DFT results

Experimentally, Cu2Sb (P4/nmm) has a volume of 16.28 Å³/atom (diffraction). cuprostibite (Cu2Sb) was studied in PBE, where its volume equals 16.7 Å3/atom.